DFT results

HSE06@PBE run on (110) GaSb surface, 17.1 Å slab finished: ionization potential (IP) = 4.71 eV; vs measured: ionisation energy = 4.91 eV ((110) face)